First-principles data

## AsNbO₄ (space group Cmmm, #65), in the SbNbO₄ lattice
PBE results
harmonic average of the effective mass of holes over crystal directions: 1.736 m_0

## ordered Ga₀.₈Al₀.₂N (space group I4̄m2, #119), biaxially strained by +1.5% in the (100) plane
MS2 results
harmonic average of the effective mass of holes over crystal directions: 0.382 m_0

## SrBiSbO₆ (space group P312, #149), under 5 GPa pressure
PBEsol results
harmonic average of the effective mass of holes over crystal directions: 3.312 m_0

## RbTcO4 (space group I41/a), at 3 GPa
PBE results
volume per atom: 17.8 Å³ per atom
experiment: RbTcO4 (I41/a) at ambient pressure: volume = 18.70 Å³/atom (diffraction)

## LiBiTeO6 (space group Imma), +1.5% biaxial strain in the (001) plane, other dimensions held
PBEsol results
ΔE vs. the undeformed cell: 4.560 meV/atom
average in-plane stress (tensile positive): 3.050 GPa

## B2 IrAl (space group Pm3̄m, #221)
vdW-DF-C09 results
volume per atom: 13.6 Å³ per atom

## ordered Hf₀.₂₅Ti₀.₇₅Si (space group Pmmm, #47), biaxially strained by +1.5% in the (001) plane
SevenNet-l3i5 (machine-learned potential) results
volume per atom: 15.6 Å³ per atom

## Fe₃Ni₅Zn₂ (space group P4/mmm, #123), shear strain of +4.5% between the [100] and [001] directions
PBE results
net spin moment: 1.02 μ_B/atom